First-principles data

With GGA-PBE, we obtain for a Br substitutional on S in wurtzite CdS (P63mc, #186) (with 25% bromine) a length of lattice vector a of 4.229 Å, a lattice parameter c of 7.389 Å, an average distance from the impurity site to the 4 nearest atoms of 2.955 Å and a ΔV_atom/V_atom of 9.606 %.
With GGA-PBEsol, we obtain for a thin film exposing the (100) face of SnO2 (thickness ≈ 11 Å) a length of lattice vector a of 3.191 Å, a cell length b of 10.66 Å, a mean distance to the closest neighbouring atom of 2.042 Å and a thickness between the outermost atoms of 10.42 Å.
Calculations on an O substitutional on C (site 3 of 3) in monoclinic Nb6C5 (with 20% oxygen) with GGA-PBEsol yield a length of lattice vector a of 5.438 Å, a cell length b of 9.423 Å, a lattice parameter c of 5.425 Å, an average distance from the impurity site to the 6 nearest atoms of 2.282 Å and a ΔV_atom/V_atom of -0.627 %.
Calculations on Ga4AlAs5 (Imm2) with GGA-PBEsol yield a length of lattice vector a of 4.028 Å, a cell length b of 20.11 Å and a lattice parameter c of 5.682 Å.
With GGA-PBE, we obtain for Ti2GaAs3 (P-6m2, #187) a length of lattice vector a of 3.612 Å and a lattice parameter c of 10.39 Å.
With LDA, we obtain for Al4P3As (Amm2) a length of lattice vector a of 3.885 Å, a cell length b of 7.769 Å and a lattice parameter c of 10.98 Å.
With GGA-PBEsol, we obtain for SrPtZnGa (R3m, #160) a length of lattice vector a of 4.370 Å, a lattice parameter c of 16.06 Å, a mass density of 7.834 g/cm^3, a mean distance to the closest neighbouring atom of 2.691 Å and a minimum distance between any two atoms of 2.524 Å.
Calculations on YBi2O4Br (P4/mmm, #123) with GGA-PBEsol yield a length of lattice vector a of 3.863 Å and a lattice parameter c of 9.098 Å. When it is measured, a = 3.868, c = 9.144 Å (diffraction).
Calculations on cuprite-type Ag2O with GGA-PBEsol yield a length of lattice vector a of 4.702 Å, a mass density of 7.402 g/cm^3, a mean distance to the closest neighbouring atom of 2.036 Å and a minimum distance between any two atoms of 2.036 Å. In experiments on it, a = 4.72 Å (cubic, 298 K) and the density is 7.14 g/cm³ (cubic, 289.65 K).
With GGA-PBEsol, we obtain for a Hf substitutional on Ti in TiNbSi4 (F222, #22) (site fraction 1/6) a length of lattice vector a of 4.806 Å, a cell length b of 8.276 Å, a lattice parameter c of 8.595 Å, an average distance from the impurity site to the 14 nearest atoms of 2.867 Å and a ΔV_atom/V_atom of 1.064 %.
Calculations on a B substitutional on C (site 1 of 2) in Si2CGe (P3m1, #156) (site fraction 1/8) with GGA-PBE yield a length of lattice vector a of 3.480 Å, a lattice parameter c of 11.94 Å, an average distance from the impurity site to the 4 nearest atoms of 2.063 Å and a ΔV_atom/V_atom of 0.983 %.
With GGA-PBE, we obtain for a Sb substitutional on Se (site 1 of 2) in ordered K0.5Na0.5LiSe (P4mm, #99) (site fraction 1/8) a length of lattice vector a of 4.391 Å, a lattice parameter c of 7.455 Å, an average distance from the impurity site to the 4 nearest atoms of 2.854 Å and a ΔV_atom/V_atom of 4.174 %.